DFT results

[HSEsol] CaZn2AlSi in Imm2: computed band gap = 0.00 eV
[LAK] Mg1 Se3 Sr2 in Immm, No. 71 (remark: doubtful): mean electron mass = 0.42 electron masses
[HSE06] Ag1 Bi1 Br6 Cs2 in Fm-3m, No. 225: lattice constant a = 11.41 Å, density = 4.749 g/cm³, mean distance to the nearest neighbour = 3.088 Å, shortest distance from Ag to its first shell of neighbours = 2.853 Å, longest distance from Ag to its first shell of neighbours = 2.853 Å [experiment: a = 11.27 Å (cubic double perovskite, single crystal, single-crystal X-ray diffraction)]
[vdW-DF3-opt1] GaSCl in R3m: volume = 22.9 Å³ per atom